DD-RSH-CAM with spin-orbit coupling predicts that YInO3 in P63cm has a computed band gap of 4.73 eV. When it is measured, the band gap is 3.8 eV (powder, diffuse reflectance edge).

r2SCANh gives GaSb3O6 in Cmc21, No. 36 a computed band gap of 4.09 eV.

DFT-HSE06 predicts that barium zincate (BaZnO2) in P3121, No. 152 has a computed band gap of 3.98 eV.

G0W0 with spin-orbit coupling gives AgZnInTe3 in Cm, No. 8 a computed band gap of 0.92 eV.

DFT-HSE06 gives Bi2CuSe3Cl in C2/m, No. 12 a computed band gap of 1.13 eV.

optB86b-vdW gives ScSe3 in P21/m, No. 11 a computed band gap of 0.00 eV.

r2SCANh predicts that Al4GeS7 in Pmn21, No. 31 has a computed band gap of 3.65 eV.

DFT-HSE06 predicts that Na3NbO4 in C2/m has a computed band gap of 5.67 eV.

r2SCAN+rVV10 predicts that barium zirconium borate (BaZr(BO3)2) in R-3c, No. 167 has a computed band gap of 4.84 eV.

r2SCAN+rVV10 predicts that Pr3Mg7In4 in C2/m (remark: 4f levels left out) has a computed band gap of 0.00 eV.

DFT-HSE06 predicts that CaLaFeTaO6 in Pc, No. 7 has a computed band gap of 2.92 eV.

r2SCAN+U predicts that R-phase bismuth ferrite has a computed band gap of 2.58 eV.

DD-r2SCANH with spin-orbit coupling predicts that cadmium telluride (CdTe) has a computed band gap of 1.53 eV. In the lab, it shows a band gap of 1.5 eV (bulk).

HSEsol gives ZnAlSbTe in R3m, No. 160 a computed band gap of 1.99 eV.

DFT-r2SCAN gives InZrS2 in P-3m1 a computed band gap of 0.00 eV.

DFT-r2SCAN gives Zr3SbN in Cmcm a computed band gap of 0.00 eV.